With DFT-HSE06, we obtain for monoclinic Pd8Co4Fe (space group C2/m, No. 12) (at a pressure of 8 GPa) a density of states within about 0.4 eV of the Fermi energy of 0.371 states/eV per atom, a spin polarisation near the Fermi level of -45.94 % and a maximum site-projected spin moment of 3.599 μB.

With DFT-r2SCAN, we obtain for monoclinic Al3P2As (space group C2/c, No. 15) a density of states within about 0.4 eV of the Fermi energy of 0.295 states/eV per atom and a relative energy vs. Immm ordering of 0.693 meV/atom.

Calculations on rhombohedral Cu2Pd6Ca3Ba (space group R3m, No. 160) with r2SCAN+rVV10 yield a density of states within about 0.4 eV of the Fermi energy of 0.372 states/eV per atom.

Calculations on monoclinic NbS2 (space group C2/m, No. 12) with optB88-vdW yield a density of states within about 0.4 eV of the Fermi energy of 0.541 states/eV per atom.

With optB88-vdW, we obtain for Sn6Ge7Pb3 (space group Pm) a density of states within about 0.4 eV of the Fermi energy of 0.229 states/eV per atom.

With DFT-r2SCAN, we obtain for MnCoSi (space group Cm) (remark: not the ground state; doubtful) a density of states within about 0.4 eV of the Fermi energy of 0.407 states/eV per atom, a spin polarisation near the Fermi level of 43.51 % and a maximum site-projected spin moment of 3.078 μB. As measured, MnCoSi (Pnma) has an ordered moment of 2.6 μB (for Mn, at 4.2 K, by neutron diffraction).

Calculations on orthorhombic Ni3Co2Si10 (space group Immm, No. 71) ((001) in-plane biaxial strain of -1.2%) with DFT-PBEsol yield a density of states within about 0.4 eV of the Fermi energy of 0.171 states/eV per atom, a ΔE vs. the undeformed cell of 4.220 meV/atom and a mean biaxial stress (tension positive) of -4.377 GPa.

With DFT (LDA), we obtain for monoclinic Sn3Ge7Si2 (space group Cm, No. 8) ((010) biaxial strain, ε∥ = +2%, ε⊥ = 0) a density of states within about 0.4 eV of the Fermi energy of 0.161 states/eV per atom.

Calculations on CuSbAs (space group P213) (at 1 GPa) with MS1 yield a density of states within about 0.4 eV of the Fermi energy of 0.395 states/eV per atom.

Calculations on tetragonal CrNb5HfN7 (space group I4mm, No. 107) with DFT-PBEsol yield a density of states within about 0.4 eV of the Fermi energy of 0.442 states/eV per atom, a spin polarisation near the Fermi level of 6.01 % and a maximum site-projected spin moment of 2.187 μB.

With r2SCAN+D3(BJ), we obtain for orthorhombic SnTi8GeN4O2 (space group Imm2, No. 44) ((001) in-plane biaxial strain of -2.4%) a density of states within about 0.4 eV of the Fermi energy of 0.479 states/eV per atom.

Calculations on IrAlO4 (space group I41md) with DFT-PBEsol yield a density of states within about 0.4 eV of the Fermi energy of 0.336 states/eV per atom.

Calculations on Ni2Pd4Cu3Sn3 (space group P3m1) (at 4 GPa) with DFT-PBEsol yield a density of states within about 0.4 eV of the Fermi energy of 0.466 states/eV per atom.

Calculations on tetragonal PbPu3 (space group P4mm, No. 99) with HSE12s yield a density of states within about 0.4 eV of the Fermi energy of 0.666 states/eV per atom and a maximum site-projected spin moment of 5.472 μB.

Calculations on trigonal Pt3SnTe8 (space group P-3m1, No. 164) ((0001) in-plane biaxial strain of +2%) with rev-vdW-DF2 yield a density of states within about 0.4 eV of the Fermi energy of 0.412 states/eV per atom, a ΔE vs. the undeformed cell of 8.089 meV/atom and a mean biaxial stress (tension positive) of 2.386 GPa.

Calculations on ZrSnTe10 (space group Amm2) (at 8 GPa) with r2SCAN+rVV10 yield a density of states within about 0.4 eV of the Fermi energy of 0.401 states/eV per atom.

Calculations on orthorhombic SnPt3Y3 (space group Cmcm, No. 63) with DFT-r2SCAN (remark: doubtful: it relaxed to a cell whose proportions differ from the given one's by over 8%) yield a density of states within about 0.4 eV of the Fermi energy of 0.574 states/eV per atom.

Calculations on hexagonal Ni6Pt2LaCaB2 (space group P6/mmm, No. 191) ((0001) in-plane biaxial strain of +1%) with WC yield a density of states within about 0.4 eV of the Fermi energy of 0.475 states/eV per atom, a ΔE vs. the undeformed cell of 2.395 meV/atom and a mean biaxial stress (tension positive) of 3.038 GPa.

Calculations on trigonal YIn3Sc2P6 (space group P3m1, No. 156) with MGGAC yield a density of states within about 0.4 eV of the Fermi energy of 0.111 states/eV per atom.

Calculations on tetragonal Co4Ba4SiGe3 (space group I4mm, No. 107) ((001) in-plane biaxial strain of -0.5%) with N12 yield a density of states within about 0.4 eV of the Fermi energy of 0.773 states/eV per atom, a ΔE vs. the undeformed cell of 0.434 meV/atom and a mean biaxial stress (tension positive) of -0.467 GPa.

With DFT (LDA), we obtain for Pb8SiC7 (space group P3m1) (at 2 GPa) a density of states within about 0.4 eV of the Fermi energy of 0.327 states/eV per atom.

With DFT-HSE06, we obtain for tetragonal Ga5Mn2 (space group P4/mbm, No. 127) a density of states within about 0.4 eV of the Fermi energy of 0.348 states/eV per atom, a spin polarisation near the Fermi level of -12.91 % and a maximum site-projected spin moment of 3.743 μB. Measurements on Ga5Mn2 (P4/mbm) find an ordered moment of 1.777 μB (for Mn, neutron diffraction).

With SG4, we obtain for MoPdB2 (space group Pnma) a density of states within about 0.4 eV of the Fermi energy of 0.260 states/eV per atom.

Calculations on Sc7Ni2Te2 (space group Imm2) (+1.5% uniaxial strain along [100]) with DFT (LDA) yield a density of states within about 0.4 eV of the Fermi energy of 1.001 states/eV per atom.